With DFT-PBEsol, we obtain for monoclinic Al1 As3 Ga3 N1 (Pm, #6) a calculated energy gap of 0.00 eV.
Calculations on marcasite ruthenium diphosphide (uniaxial [100] strain of +3%, laterally clamped) with TPSS yield a calculated energy gap of 0.38 eV. Experiment gives unstrained RuP2 (Pnnm) an optical gap of 1.0 eV (ceramic, 298 K, approximate, sintered, diffuse reflectance).
With DFT (LDA), we obtain for rhombohedral S3 Se2 Zn5 (R3m, #160) a calculated energy gap of 1.65 eV.
With B3LYP, we obtain for MgBi2TiO6 (R-3) a calculated energy gap of 4.13 eV.
Calculations on Hf3SiO8 (R-3) with HSE06@PBE yield a calculated energy gap of 5.01 eV.
Calculations on orthorhombic As1 Ga1 In3 P3 (Pmm2, #25) (biaxially strained by -1.2% in the (001) plane) with DFT-PBEsol yield a calculated energy gap of 0.38 eV.
Calculations on orthorhombic Cd3 Se2 Te1 (Cmc2₁, #36) (biaxially strained by +2% in the (010) plane) with DFT-PBEsol yield a calculated energy gap of 0.22 eV.
Calculations on thortveitite-type magnesium pyroarsenate (C2/m, #12) with GW (G0W0 from PBE) yield a calculated energy gap of 5.62 eV.
With revPBE, we obtain for epsilon-TiH2 (I4/mmm) (-1% biaxial strain in the (110) plane) a calculated energy gap of 0.00 eV. As measured, unstrained TiH2 (Fm-3m) has a band gap of 0 eV (metallic, no gap).
Calculations on ZrCd2 (Fd-3m) with DFT-r2SCAN yield a calculated energy gap of 0.00 eV.
Calculations on orthorhombic Ge1 O8 Sn1 Ti2 (Pmmm, #47) (uniaxial [001] strain of +1.6%, laterally clamped) with DFT-HSE06 yield a calculated energy gap of 3.01 eV.
With DFT (LDA), we obtain for trigonal O9 Re1 W2 (P3̄m1, #164) (-3% strain applied along the [112̄0] axis) a calculated energy gap of 0.00 eV.